Computed values

[PET-OMat-S (machine-learned potential)] rock-salt PbS: volume per atom = 27 A^3/atom [experiment: volume = 26.06 Å³/atom (250 K, diffraction)]
[DFT-r2SCAN] cubic WHfEuAgO6 [F-43m]: calculated energy band gap = 0.0 eV
[DFT-PBE] Pb2SSe [P4/mmm]: volume per atom = 29 A^3/atom
[DFT-PBEsol] K2TaVO6 [P4/mmm]: enthalpy of formation = -2.5 eV atom⁻¹
[PET-OMat-S (machine-learned potential)] monoclinic AlGaCu3Ce [P2/m]: K0 = 95 GPa
[DFT-PBEsol] Ta2Al [P42/mnm], on the lattice of V2Al: N(E) within ~0.4 eV of EF = 0.555 states/eV per atom
[DFT (LDA)] monoclinic Mo2W2STe7 [Pm], +2% [100] uniaxial strain: orientationally averaged effective hole mass (harmonic average) = 2.072 m_e
[DFT (LDA)] tetragonal ZrNbCN [P4/mmm]: calculated energy band gap = 0.0 eV
[DFT (LDA)] monoclinic SnCoAg2O4 [C2/m], spin-paired calculation (remark: doubtful: it includes the strain energy of another functional's geometry): energy relative to the ferromagnetically initialized state = -491.8 meV per Co atom
[WC] trigonal PdNiCo10 [P3m1]: N(E) within ~0.4 eV of EF = 0.993 states/eV per atom, spin polarization near the Fermi level = -58.68 %, maximum atom-resolved spin moment = 1.787 μ_B
[DFT-PBEsol] tetragonal Ga2FeMn [P4/mmm]: enthalpy of formation = -0.1 eV atom⁻¹
[DFT-PBEsol] monoclinic Al6Pt6W [Cm], -2% (001) biaxial strain: largest W–ligand distance in the first coordination shell = 3.222 angstrom, out-of-plane strain normal to (001) = 2.216 %
[MACE-MPA-0 (machine-learned potential)] tetragonal SnRuSr2O6 [P4/mcc]: maximum zone-centre phonon frequency ω_max of the modelled cell = 726.4 cm-1, E − E(I4/m ordering) = -4.509 meV atom⁻¹
[DFT-PBEsol] orthorhombic TiGa2InSb4 [Pmm2]: calculated energy band gap = 0.0 eV
[LAK] tetragonal Al2YLuO6 [P4/mmm] (remark: doubtful: it includes the strain energy of another functional's geometry): enthalpy of formation = -3.5 eV atom⁻¹
[r2SCAN+rVV10] trigonal SnVS3Se [P3m1]: total magnetic moment per atom = 0.2 μ_B/atom
[DFT-PBE] Li2O [Fm-3m], +2.4% biaxial strain in the (001) plane: volume per atom = 9 A^3/atom [experiment: unstrained Li2O (Fm-3m): volume = 8.18 Å³/atom (diffraction)]
[PET-OMat-S (machine-learned potential)] tetragonal NiCo2Si6 [I4/mmm] (remark: without LO-TO splitting): highest Γ-point phonon frequency = 385 cm-1
[vdW-DF2] trigonal TiPI [P3m1] (remark: without LO-TO splitting): highest Γ-point phonon frequency = 312 cm-1
[DFT-PBE] hexagonal AgYO2 [P-6m2], input structure in space group P-6m2: volume per atom = 16 A^3/atom
[SevenNet-0 (machine-learned potential)] WVN2 [P-3m1]: C44 = 119.0 GPa
[PBE+U] Cs5RbMn2O5 [Cm]: enthalpy of formation = -1.5 eV atom⁻¹
[rSCAN] cubic AlP: enthalpy of formation = -0.8 eV atom⁻¹ [experiment: formation enthalpy = -39.8 kcal/mol (298 K)]
[DFT-PBE] trigonal Zn2Cd3MgS6 [P3m1], +2% (0001) biaxial strain, out-of-plane dimension fixed: ⟨dNN⟩ = 2.465 angstrom, d_min(Zn–first shell) = 2.368 angstrom, largest Zn–ligand distance in the first coordination shell = 2.482 angstrom
[HSE06@PBE] SnGeSeTe, two-dimensional (2D) nanosheet, uniaxial ε = +2% along the shortest lattice translation: calculated energy band gap = 1.1 eV
[DFT-PBEsol] cubic InSr [Pm-3m]: volume per atom = 32 A^3/atom
[DFT-PBEsol] Na2TaNbO6 [R-3]: volume per atom = 12 A^3/atom
[rev-vdW-DF2] orthorhombic ordered Sn0.5Ge0.5Se [Pmc2_1], -2% [100] uniaxial strain: me* = 0.25 m_e
[GFN1-xTB (tight binding)] monoclinic WSSe [Cm], +1.5% [010] uniaxial strain (remark: doubtful): me* = 0.86 m_e
[DFT-PBEsol] trigonal Ag3Li3PAs [P3m1]: volume per atom = 16 A^3/atom
[GLLB-SC] beta-quartz SiO2, +3% (10-10) biaxial strain, out-of-plane dimension fixed (remark: doubtful): orientationally averaged effective hole mass (harmonic average) = 3.468 m_e
[SevenNet-0 (machine-learned potential)] hexagonal VTaN2 [P-6]: K0 = 236 GPa